Computed values

## Mg2SeCl2 (P-3m1)
DFT (LDA) results
formation enthalpy: -1.8 eV/atom

## AuIK2 (Fm-3m, no. 225)
DFT (r2SCAN) results
formation enthalpy: -1.0 eV/atom

## MgPb2S2Se (I4/mmm, no. 139)
DFT (r2SCAN) results
lowest ω_opt(Γ) (< 0 if imaginary): 32.79 cm⁻¹

## CsCl-type iron monosilicide, ε_biax = +3% in the (001) plane
DFT (LDA) results
remark: doubtful
average Fermi velocity: 1.732 10⁵ m/s

## RuTa2Ti (Immm, no. 71)
PET-MAD-S 1.6 (machine-learned potential) results
lowest ω_opt(Γ) (< 0 if imaginary): 139.8 cm⁻¹

## magnesium metavanadate (C2/m, no. 12)
PET-OMat-S (machine-learned potential) results
remark: without LO-TO splitting
highest optical phonon frequency at Γ: 961 cm⁻¹
experimental value: highest zone-centre phonon 925 cm⁻¹ (powder, Raman)

## t-zirconia, uniaxial strain ∥ [100]: +3%
hybrid DFT (HSE06) results
calculated VBM–CBM gap: 5.6 eV
experimental value: unstrained ZrO2 (tetragonal, P42/nmc): band gap 5.8 eV

## bct silicon (I4/mmm, no. 139), external pressure of 4 GPa
SCC-DFTB (tight binding) results
calculated minimum vertical band gap: 1.562 eV
experimental value: Si (Fd-3m) at ambient pressure: smallest direct gap 3.48 eV

## Li5AuO2Te (P4/mmm)
DFT (r2SCAN) results
calculated minimum vertical band gap: 1.536 eV

## BeHg4Se5 (I-4, no. 82)
vdW-DF2 results
Hill-averaged shear modulus G_H: 13.61 GPa
E_Hill: 36.46 GPa
single-crystal elastic constant C11: 51.92 GPa
single-crystal elastic constant C12: 27.66 GPa
single-crystal elastic constant C13: 32.98 GPa
single-crystal elastic constant C33: 49.97 GPa

## Ru4AlSn3 (Im-3m)
DFT (r2SCAN) results
K_0: 205 GPa

## ordered PbZnSe1.5Te0.5 (Pm, no. 6)
DFT-PBEsol results
remark: doubtful
static k value: 18

## AsNbO6Sn (P312, no. 149)
SOGGA results
formation enthalpy: -1.8 eV/atom

## ordered Hf0.5ZrTi0.5N (Amm2, no. 38)
DFT-PBEsol results
room-temperature resistivity: 31 μΩ-cm

## Al3PBi2 (P3m1)
DFT-PBEsol results
Hill-averaged shear modulus G_H: 25.67 GPa
E_Hill: 66.16 GPa
single-crystal elastic constant C11: 89.56 GPa
single-crystal elastic constant C12: 36.03 GPa
single-crystal elastic constant C13: 27.68 GPa
single-crystal elastic constant C33: 108.2 GPa

## HfInSeS (R3m)
HSEsol results
calculated VBM–CBM gap: 0.0 eV

## Be2GeP4Pb (I-4, no. 82)
hybrid DFT (HSE06) results
volume: 19 Å³/atom

## ordered AlAs0.25Sb0.75 (Amm2, no. 38)
optB86b-vdW results
volume: 28 Å³/atom

## CN3NbZr3 (Pmm2, no. 25)
hybrid DFT (HSE06) results
calculated VBM–CBM gap: 0.0 eV

## Au2Cu3Sn (C2/m, no. 12)
PET-OMAD-S (machine-learned potential) results
remark: doubtful: the cell and its end members may not have kept one structure
E_mix (ref. Cu5Sn and Au5Sn, both C2/m): -23.39 meV per atom

## Ca2PSb2 (Immm, no. 71)
r²SCAN+SOC results
near-Fermi-level density of states (DOS, window half-width ≈ 0.2 eV): 0.243 states/eV per atom

## V2HfWS8 (Pmm2), on the lattice of V2TiWS8
rVV10 results
magnetic moment per atom: 0.1 μ_B/atom

## ordered Sn0.25Ge0.75 (Pmn2_1, no. 31)
LAK results
near-Fermi-level density of states (DOS, window half-width ≈ 0.4 eV): 0.032 states/eV per atom

## In4S4TeSe (Imm2)
DFT-PBEsol results
K_0: 17 GPa